Calculated properties

formula  space group  case  functional  result  experiment
In2Bi  P-6m2  (11-20) surface plane, film 13.6 angstroms in thickness  GGA-PBE  calculated Eg 0.00 eV  -
PtTe  R-3m  -  AM05  calculated Eg 0.00 eV  band gap 0 eV (a metal, no gap)
ordered Cd0.5Hg0.5S0.5Te0.5  R3m  -  PET-OMat-S (machine-learned potential)  c44 6.40 GPa; polycrystalline Poisson's ratio ν (Hill average) 0.384; polycrystalline longitudinal elastic wave velocity vl 2.846 km/s; shear sound speed (polycrystalline) 1.235 km/s; Debye temperature (elastic) 131.4 K  -
ordered Hf0.5Zr0.5TaSe4  -  sheet  GGA-PBE  work function 4.86 eV  -